First-principles data

r2SCAN gives CoNiCu4Al4 (space group Cm) (-1% uniaxial strain along [001]) a lattice constant a of 11.58 Å, a lattice constant b of 4.014 Å, a lattice constant c of 6.602 Å, a density of 6.178 g/cm³, a mean distance to the nearest neighbour of 2.398 Å and a shortest distance from Co to its first shell of neighbours of 2.397 Å. Experiment gives unstrained Al4SiC4 (hexagonal, P63mc) a density of 3.03 g/cm³. Experiment gives unstrained Al4SiC4 (8H, P63mc) a = 3.277, c = 21.676 Å (X-ray diffraction). HSE06 gives Al4SiC4 (space group P63mc) (-2% uniaxial strain along [0001]) a lattice constant a of 3.276 Å, a lattice constant c of 21.24 Å, a density of 3.095 g/cm³, a mean distance to the nearest neighbour of 1.917 Å, a shortest distance from Al to its first shell of neighbours of 1.881 Å and a longest distance from Al to its first shell of neighbours of 2.136 Å. In the lab, unstrained CsPbBr3 (orthorhombic, Pnma) shows a density of 4.87 g/cm³ (300 K). HSE06 gives CsPbBr3 (cesium lead bromide) (space group P4/mbm, No. 127) ((001) plane strained biaxially by +2.4%) a lattice constant a of 8.471 Å, a lattice constant c of 5.969 Å, a density of 4.496 g/cm³, a mean distance to the nearest neighbour of 3.181 Å, a shortest distance from Br to its first shell of neighbours of 2.984 Å and a longest distance from Br to its first shell of neighbours of 3.052 Å. r2SCAN predicts that ZnCuAl4O8 (space group F-43m, No. 216) has a lattice constant a of 8.078 Å, a density of 4.597 g/cm³, a mean distance to the nearest neighbour of 1.915 Å, a shortest distance from Cu to its first shell of neighbours of 1.952 Å and a longest distance from Cu to its first shell of neighbours of 1.952 Å. HSE06 predicts that Zn3Cd5S8 (space group Pm, No. 6) has a lattice constant a of 7.026 Å, a lattice constant b of 4.021 Å, a lattice constant c of 13.42 Å, a density of 4.519 g/cm³, a mean distance to the nearest neighbour of 2.428 Å and a β of the conventional cell of 100.4 °. r2SCAN+D3(BJ) predicts that CTe2 (space group Cmce) (at 1.5 GPa) has a lattice constant a of 6.491 Å, a lattice constant b of 6.014 Å, a lattice constant c of 9.086 Å, a density of 5.004 g/cm³, a mean distance to the nearest neighbour of 1.909 Å and a shortest distance from C to its first shell of neighbours of 1.909 Å. HSE06 gives In3Ga3NP4As (space group P1, No. 1) ((010) plane strained biaxially by +0.75%) a lattice constant a of 6.799 Å, a lattice constant b of 6.782 Å, a lattice constant c of 7.586 Å, a density of 4.908 g/cm³, a mean distance to the nearest neighbour of 2.259 Å and a shortest distance from Ga to its first shell of neighbours of 1.970 Å. HSE06 predicts that Cs4RbKBi2 (space group P-62m, No. 189) has a lattice constant a of 11.23 Å, a lattice constant c of 12.17 Å, a density of 4.025 g/cm³ and a mean distance to the nearest neighbour of 3.884 Å. r2SCAN predicts that Pb3SeSTe (space group C2/c) has a lattice constant a of 7.657 Å, a lattice constant b of 13.21 Å, a lattice constant c of 7.655 Å, a density of 7.845 g/cm³, a mean distance to the nearest neighbour of 3.044 Å and a β of the conventional cell of 109.9 °. In experiments on CS14 (R-3m), a = 10.668, c = 11.551 Å (diffraction). HSE06+D3 predicts that CS14 (space group R-3m, No. 166) has a lattice constant a of 11.05 Å, a lattice constant c of 11.88 Å, a density of 1.827 g/cm³, a mean distance to the nearest neighbour of 1.939 Å, a shortest distance from S to its first shell of neighbours of 1.542 Å and a longest distance from S to its first shell of neighbours of 2.038 Å. r2SCAN predicts that PbMg2Se2Te (space group P3m1, No. 156) has a lattice constant a of 4.108 Å, a lattice constant c of 10.34 Å, a density of 5.949 g/cm³ and a mean distance to the nearest neighbour of 2.853 Å. In the lab, unstrained Ti3AlN (cubic antiperovskite, Pm-3m) shows a = 4.11 Å. r2SCAN gives Ti3AlN (space group Pm-3m) (+1.5% biaxial strain in the (111) plane) a lattice constant a of 4.134 Å, a density of 4.341 g/cm³, a mean distance to the nearest neighbour of 2.232 Å, a shortest distance from N to its first shell of neighbours of 2.067 Å, a longest distance from N to its first shell of neighbours of 2.067 Å and a strain normal to the (111) plane of -1.769 %. r2SCAN+rVV10 predicts that Sn2BiNbO6 (space group R3, No. 146) has a lattice constant a of 5.550 Å, a lattice constant c of 19.71 Å, a density of 6.018 g/cm³, a mean distance to the nearest neighbour of 2.063 Å, a shortest distance from O to its first shell of neighbours of 1.985 Å and a longest distance from O to its first shell of neighbours of 2.353 Å. Measurements on C6H14F2N2O10Sn2 (P-1) find a = 6.045, b = 7.704, c = 8.025 Å (crystal structure determination, on the paper's own axes). r2SCAN+rVV10 predicts that C6H14F2N2O10Sn2 (space group P-1, No. 2) (at 3 GPa) has a lattice constant a of 5.884 Å, a lattice constant b of 7.169 Å, a lattice constant c of 7.765 Å, a density of 2.975 g/cm³, a mean distance to the nearest neighbour of 1.197 Å and a shortest distance from O to its first shell of neighbours of 0.965 Å. HSE06+D3 predicts that Ga4Se3S (space group P63mc, No. 186) (at 6 GPa) has a lattice constant a of 3.609 Å, a lattice constant c of 29.80 Å, a density of 5.414 g/cm³, a mean distance to the nearest neighbour of 2.377 Å, a shortest distance from Ga to its first shell of neighbours of 2.319 Å and a longest distance from Ga to its first shell of neighbours of 2.400 Å. r2SCAN gives Ag5Al4 (space group Immm, No. 71) ((010) plane strained biaxially by -1.2%) a lattice constant a of 3.833 Å, a lattice constant b of 8.906 Å, a lattice constant c of 8.624 Å, a density of 7.302 g/cm³, a mean distance to the nearest neighbour of 2.781 Å and a shortest distance from Al to its first shell of neighbours of 2.778 Å.